ordered Hg0.4Zn0.6S (space group #44) was studied in DFT-r2SCAN, where its electron effective mass equals 0.13 m₀. the Ti2Ru3Sb2 (11-20) surface (space group #160) (10.9 Å thick layer) was studied in DFT-r2SCAN, where its E_vac − E_CBM equals 4.01 eV. the Pt6Cu5Sb (001) surface (space group #71) (5.9 Å thick layer) was studied in PET-OMat-S (machine-learned potential), where its γ_surf equals 1.86 J m⁻². Within HSE06+D3, an atomically thin sheet of CdAt2 (space group #166) (3-layer slab) is found to have an E_vac − E_CBM of 3.92 eV. Within HSE06@PBE, the scheelite-type calcium molybdate (001) surface (11.3 Å thick layer) is found to have a calculated direct gap E_g,dir of 5.194 eV. As measured, bulk CaMoO4 (tetragonal scheelite, I41/a) has a band gap of 4.5 eV (single crystal, optical absorption). A (110)-oriented film of La2AuCu (around 8 Å in thickness, indices relative to the ordered structure's axes) was studied in mBEEF, where its electron work function equals 2.99 eV. Co3Si (space group Fm-3m) was studied in PBEsol+DMFT, where its largest persistent d-electron local moment in the paramagnet equals 1.604 Bohr magnetons and its largest unscreened (instantaneous) d-shell local moment equals 1.847 Bohr magnetons. LaPd4Sn6 (space group #121) was studied in MACE-MPA-0 (machine-learned potential), where its atomic volume equals 23.4 Å³/atom. Within DFT-PBEsol, NiCu2Al (space group #123) is found to have an incompressibility of 170 GPa. Within PET-OMAD-S (machine-learned potential), a neutral missing Si atom (v_Si) in La3RhIn3Si2 (space group #157) (27-atom cell, chemical potentials of the pure elements) is found to have a defect formation enthalpy ΔH_f of 0.88 eV. Within DFT (LDA), Al substituting for Si (Al_Si) in iron disilicide (space group #123) (substituted fraction x = 1/36) (remark: doubtful: it includes the strain energy of another functional's geometry) is found to have a substitution energy of -0.15 eV. Within DFT-r2SCAN, a neutral missing Se atom (v_Se) (site 2 of 3) in Cd4Hg3Se3Te4 (space group #8) (supercell of 42 atoms) is found to have a mean outward relaxation of the nearest neighbours around the defect of -0.069 angstrom and a maximum change in position of a host atom of 1.801 angstrom. Cl substituting for B (site 1 of 2) in Ta3AlB8 (space group P6/mmm) (12.5% Cl) was studied in DFT-HSE06 (remark: doubtful: the average over energy may be far from the value at the Fermi level itself, and can even change the other way), where its DOS within ~0.4 eV of E_F equals 0.211 states/eV per atom. Within MACE-MPA-0 (machine-learned potential), the (11-20) surface of CoPdGe2Si2 (space group R3m) (5.9 Å film) is found to have a γ_surf of 0.99 J m⁻². The (100) surface of Zr3SnN (space group Cmcm) (6.9 Å film) was studied in DFT-HSE06 (remark: doubtful: it includes the strain energy of another functional's geometry), where its γ_surf equals 1.97 J m⁻². Within DFT-r2SCAN, a neutral missing Pd atom (v_Pd) (site 1 of 5) in ZrPd12Bi3 (space group #123) (32-atom cell, chemical potentials of the pure elements) is found to have a defect formation enthalpy ΔH_f of 2.09 eV.